Calculated properties

compound; space group; case; method; remark; result; measured
BaNpO3; Pm-3m; -; HSE06; -; magnetic moment 0.60 μ_B/atom; -
Fe2P2O7; C2/m; -; PBE0; doubtful: this method may have relaxed the cell to another structure than the given one; theoretical bandgap 2.04 eV; -
CrIr7; Fm-3m; +3% (111) biaxial strain, out-of-plane dimension fixed; r2SCAN; -; "DOS within ~0.2 eV of E_F 0.854 states/eV per atom; degree of spin polarisation around E_F 18.57 %; maximum local spin moment 2.909 μ_B; local orbital moment on the most magnetic species 0.060 μ_B; elastic strain energy 61.40 meV/atom; ⟨σ_∥⟩ (tension positive) 21.25 GPa"; -
H4FeO2Cl2; C2/m; +3% axial strain in the [001] direction; PBEsol; -; magnetic moment 0.44 μ_B/atom; unstrained H4FeO2Cl2 (C2/m): saturation moment per atom = 0.4722 μB (in a saturating field, 4 K, static-field magnetization)
CdHgSSe; Ima2; +1% (001) biaxial strain; Stillinger-Weber (force field); -; "elastic strain energy 1.440 meV/atom; ⟨σ_∥⟩ (tension positive) 0.865 GPa"; -
Ti2Co3NiSiGe3; P1; -; PBEsol; -; volume per atom 13.3 Å³ per atom; -
InSnBi; Pnma; +1.5% (010) biaxial strain; revTPSS; -; DOS within ~0.4 eV of E_F 0.556 states/eV per atom; -
RbTe; Pbam; +0.8% uniaxial strain along [100]; LDA; -; volume per atom 36.1 Å³ per atom; -
PtCuF4; Immm; -; PBEsol; -; volume per atom 13.0 Å³ per atom; -
MnZn3Te2Se2; Cmm2; -; PBEsol; "not the ground state; doubtful"; electron effective mass 0.88 mₑ; -
Fe2AlGe; Fmm2; ferromagnetic (001) sheets with alternating magnetization; BEEF-vdW; doubtful; degree of spin polarisation around E_F -8.95 %; -
CrTi2HfN4; R3m; -; PBEsol; -; volume per atom 9.6 Å³ per atom; -
NiAgB2Cl8; P-3m1; -; PBEsol; -; ΔH_f -0.60 eV atom⁻¹; -
Ti2Cr; I4/mmm; +3% (001) biaxial strain; LDA; -; "DOS within ~0.2 eV of E_F 1.793 states/eV per atom; ⟨v_F⟩ 2.373 10⁵ m/s; elastic strain energy 17.34 meV/atom; ⟨σ_∥⟩ (tension positive) 6.654 GPa"; -
Fe2Pt; P-3m1; external pressure of 5 GPa; HSE06; -; "DOS within ~0.2 eV of E_F 0.380 states/eV per atom; degree of spin polarisation around E_F -37.33 %; maximum local spin moment 3.461 μ_B"; -
CdCuGe2P3As; P1; -; r2SCAN; -; DOS within ~0.2 eV of E_F 0.490 states/eV per atom; -
Lu5Ru4In; P4/mmm; -; HSE06; without LO-TO splitting; maximum zone-center phonon frequency (no LO-TO splitting) 171 1/cm; -
PtPd2Al; Fmmm; -; HSE06; -; DOS within ~0.2 eV of E_F 0.322 states/eV per atom; -
MgZn3SeTe3; Amm2; -; HSE06; -; volume per atom 28.6 Å³ per atom; -
Fe2NiSn; P4/mmm; constrained to the Ir2NiSn lattice; PBEsol+DMFT; -; theoretical bandgap 0.00 eV; -
ZnAg2Mn2O6; R-3; -; PBEsol; -; ΔH_f -1.20 eV atom⁻¹; -
HoSe; I4/mmm; +2% axial strain in the [100] direction; LDA; -; "DOS within ~0.4 eV of E_F 4.828 states/eV per atom; maximum local spin moment 3.400 μ_B"; -
Na3TaF8; C2/c; -1% (100) biaxial strain; evGW0@r²SCAN; -; theoretical lowest direct bandgap 10.10 eV; -
Ti2Fe2RhPdAl2; P-4m2; -; PBEsol; -; "DOS within ~0.2 eV of E_F 0.495 states/eV per atom; degree of spin polarisation around E_F 1.71 %; maximum local spin moment 0.473 μ_B"; -
Ni5CuP; P4/mmm; -; HSE06; -; DOS within ~0.2 eV of E_F 0.440 states/eV per atom; -
vacancy-ordered double perovskite Cs2TeBr6; Fm-3m; +1.5% uniaxial strain along [001], other dimensions held; HSE06; doubtful; hole effective mass (harmonic mean over directions) 1.853 mₑ; -
Zr5CrN6; C2/m; on the lattice of Ti5CrN6; HSE06; -; DOS within ~0.4 eV of E_F 0.350 states/eV per atom; -
GaAl4P4As; I-4; -; PBEsol+D3(BJ); -; volume per atom 20.5 Å³ per atom; -
HgIn2Se4; I-4; -; r2SCAN; -; volume per atom 29.4 Å³ per atom; volume = 28.00 Å³/atom (diffraction)
AuAg; I41/amd; optimized from an orthorhombic Fddd starting geometry; EAM (force field); -; volume per atom 16.7 Å³ per atom; -
L12-ordered Au3Cu; -; -2% (111) biaxial strain; optB88-vdW; doubtful; "DOS within ~0.2 eV of E_F 0.292 states/eV per atom; ⟨v_F⟩ 8.964 10⁵ m/s"; -
Sc2Al3BN6; R3; +3% biaxial strain in the (0001) plane; LC-ωPBE; -; theoretical bandgap 9.09 eV; -